According to revPBE0, orthorhombic ZnAs₂ (zinc diarsenide) [Pna2₁, No. 33] has a calculated direct band gap of 2.550 eV. As measured, ZnAs2 (P21/c) has a band gap of 0.92 eV.
At the GGA-PBEsol level, tetragonal MnFeNi₄Ga₂ [P4/mmm, No. 123] (uniaxially strained by +1% along [001]) shows a net magnetic moment μ of 0.91 μB/atom.
According to GGA-PBEsol, rhombohedral Sr₂La₂CuW₂O₁₂ [R3̄m, No. 166] has a net magnetic moment μ of 0.05 μB/atom.
At the r²SCAN level, brownmillerite-type Sr₂In₂O₅ (biaxially strained by -1.6% in the (100) plane) shows an a-axis lattice constant of 16.16 Å, a unit cell dimension b of 5.982 Å, a c of 5.753 Å, a density ρ of 5.790 g/cc, an average nearest-neighbor distance of 2.158 Å and a minimum first-shell coordination distance d_min of In of 2.030 Å. As measured, Sr2In2O5 (Ima2) has a = 15.84, b = 6.049, c = 5.81 Å (diffraction, on the paper's own axes).
According to DFT-LDA, monoclinic Cd₂HgMgTe₄ [Cm, No. 8] has a calculated direct band gap of 0.646 eV.
At the rSCAN level, hexagonal Zr₂MoC₂ [P6̄m2, No. 187] (in the Ti₂MoC₂ lattice) shows an average DOS within approximately ±0.2 eV of the Fermi level of 0.275 states/eV per atom.
According to HSE, trigonal Pb₃Y₂MoO₉ [P3̄m1, No. 164] has a density ρ of 7.665 g/cc, an average nearest-neighbor distance of 2.151 Å, an a-axis lattice constant of 6.044 Å, a c of 7.118 Å and a mean Pb-site bond distance (CN = 12) of 2.991 Å.
According to SevenNet-0 (machine-learned potential), K2CdGe [Cmcm] has a formation energy from the elements of -0.15 eV atom⁻¹.
At the GGA-PBEsol level, monoclinic MgBi₂O₄ [C2/m, No. 12] (at 4.5 gigapascals) shows a calculated bandgap of 1.58 eV.
According to rSCAN, monoclinic Al₃BNP₃ [Cm, No. 8] ((010) plane strained biaxially by +2%, remaining dimensions unchanged) has a calculated direct band gap of 0.332 eV.
At the r²SCAN level, TiAlMo12 [P2/m] (at 6 GPa) shows a maximum first-shell bond length around molybdenum of 3.147 Å and a volume change of -2.315 %.
According to PET-OMat-S (machine-learned potential), hexagonal Zr₆GaP₂ [P6̄2m, No. 189] has a volume of 19.4 Å3/atom.